DFT results

A 2D sheet of MoNbS4 [Cm] (2-layer slab) was studied in rVV10, where its cleavage energy equals 0.53 J/m².
Within PBE+D3(BJ), chalcopyrite silver gallium sulfide(110) [I-42d] (10.0 Å thick film) is found to have an electron affinity of 3.92 eV.
Within DFT (PBE), Y3C2I [P-3m1] is found to have a lattice constant a of 3.734 Å, a lattice constant c of 10.44 Å, a density of 5.504 g/cm³, a mean distance to the nearest neighbour of 2.613 Å and a shortest distance between two atoms of 2.419 Å.
Within PBEsol+U, a neutral Pb vacancy (site 4 of 5) in Pb5HfTi4O15 [Cm] (25-atom cell) is found to have a largest spin moment on one atom of 0.001 μB.
Within r2SCAN meta-GGA, Al3AgNa2O6 [C2/m] is found to have a computed widest gap near the Fermi level of 2.848 eV and a computed gap between filled and empty levels of 2.848 eV.
Within PBE+D3(BJ), a 2D sheet of SnNbS4 [C2/m] (1L) is found to have a mean distance to the nearest neighbour of 2.474 Å, a height between the outermost atoms of 2.968 Å, a lattice constant a of 3.507 Å and a lattice constant b of 6.446 Å.
Within PBE+D3(BJ), a 2D sheet of VPBr [P63mc] (1L) is found to have a density of states within about 0.2 eV of the Fermi level of 0.838 states/eV per atom, a spin polarisation near the Fermi level of -29.77 % and a largest spin moment on one atom of 0.276 μB.
Within DFT-LDA, Se_S^0 (site 3 of 4) in Sn4S5TeSe2 [Cm] (24 atoms per supercell) is found to have a density of states within about 0.4 eV of the Fermi level of 0.195 states/eV per atom.
Within optB88-vdW, B2 FeCo [Pm-3m] (remark: doubtful) is found to have a density of states within about 0.4 eV of the Fermi level of 0.715 states/eV per atom and a spin polarisation near the Fermi level of -57.66 %.
Within DFT (PBE), P substituting for N (next to 6 Nb) in Nb2WCN2 [P3m1] (1 in 8) is found to have a density of states within about 0.4 eV of the Fermi level of 0.167 states/eV per atom.
Measurements on InSe (P-6m2) find a band gap of 1.31 eV (4 K, near-band-edge photoluminescence peak). ε-indium monoselenide was studied in RPBE+D3, where its computed band gap equals 0.44 eV.
Within DFT (PBEsol), Al3Ru2(001) [I4/mmm] (7.1 Å thick film) is found to have a work function of 3.40 eV.
Experiment gives SiO2 (amorphous) an ionisation energy of 9.4 eV. A (100) slab of SiO2 (silica) [P21] (4.3 Å thick film) was studied in PBE0@PBE, where its ionization potential equals 10.13 eV.
MnMgGe(100) [P4/nmm] (9.7 Å thick film) was studied in RPBE, where its density of states within about 0.2 eV of the Fermi level equals 0.791 states/eV per atom, its spin polarisation near the Fermi level equals -15.01 % and its largest spin moment on one atom equals 3.095 μB.
Within MACE-MPA-0+D3(BJ) (machine-learned potential), Al3PAsSb(010) [Cm] (6.1 Å thick film) is found to have a surface energy of 0.84 J/m².
A neutral W vacancy (next to 5 S and 1 Se) in a sheet of W2MoS5Se (27-atom cell) was studied in r2SCAN+D3(BJ) (remark: doubtful), where its ionization potential equals 5.74 eV.
In the lab, CaKCO3F (P-6m2) shows a volume of 14.32 Å³/atom (293 K, diffraction). CaKCO3F [P-6m2] was studied in MACE-MPA-0 (machine-learned potential), where its volume equals 14.9 Å³ per atom.
Experimentally, Ag (Fm-3m) has a mean surface energy of 1.12 J/m² (solid at melting point). The (0001) surface of hcp Ag [P63/mmc] (14.5 Å film) was studied in PET-OMAD-S (machine-learned potential), where its surface energy equals 0.97 J/m².
V_W^0 in WGe2 (tungsten digermanide) [I4/mmm] (27-site supercell, μ_W at the W-rich limit) was studied in DFT-LDA (remark: doubtful: it includes the strain energy of another functional's geometry), where its defect formation energy equals 1.50 eV.
Within DFT (PBEsol), V_Zr^0 in Ti2ZrN3 [P-3m1] (24 atoms per supercell) is found to have a density of states within about 0.4 eV of the Fermi level of 0.351 states/eV per atom.
A (001)-oriented slab of Au2Pd (roughly 12 angstroms thick) was studied in DFT-LDA, where its density of states within about 0.2 eV of the Fermi level equals 0.434 states/eV per atom.
ZnCaF4(001) [I41/a] (11.0 Å thick film) was studied in DFT-LDA, where its computed band gap equals 4.87 eV.
Within DFT-LDA, GaIn2AsP2(010) [Cc] (12.3 Å thick film) (remark: doubtful: it includes the strain energy of another functional's geometry) is found to have a surface energy of 0.80 J/m².
Zn2SeS [P-4m2] was studied in WC (remark: doubtful: it includes the strain energy of another functional's geometry), where its energy of mixing from ZnS and ZnSe in the F-43m structure equals 9.815 meV/atom.
Li2HCl(11-20) [R-3m] (15.0 Å thick film) was studied in PW91, where its electron affinity equals 1.80 eV.
Within SevenNet-l3i5 (machine-learned potential), AlGaTeO6 [P-421m] is found to have a shear modulus (Hill average) of 107.6 GPa, a Young's modulus (Hill average) of 270.1 GPa, an elastic constant C11 of 248.9 GPa, an elastic constant C12 of 136.2 GPa, an elastic constant C13 of 126.7 GPa and an elastic constant C33 of 404.0 GPa.
SnCuNi2(100) [Ama2] (8.6 Å thick film) was studied in DFT (PBE), where its work function equals 4.64 eV.
Within DFT (PBEsol), NiCoGe2(010) [Pmc21] (11.7 Å thick film) is found to have a density of states within about 0.2 eV of the Fermi level of 0.371 states/eV per atom.
Within DFT-LDA, a sheet of Fe2PBr [P4mm] (4 layers) is found to have a density of states within about 0.2 eV of the Fermi level of 0.714 states/eV per atom, a spin polarisation near the Fermi level of -24.16 % and a largest spin moment on one atom of 2.295 μB.
Pb5AlS2Se2Te2 [Cm] (two solute atoms near each other) was studied in DFT (PBE) (remark: doubtful: it includes the strain energy of another functional's geometry), where its interaction energy of the pair (negative for attraction) equals -0.058 eV.
As measured, bulk PdS2 (Pbca) has a band gap of 0.7 eV. A (010) slab of PdS2 (palladium disulfide) [Pbca] (8.4 Å thick film) was studied in DFT-LDA, where its computed band gap equals 0.00 eV.
B20 nickel monosilicide [P213] was studied in optB88-vdW, where its density of states within about 0.4 eV of the Fermi level equals 0.354 states/eV per atom.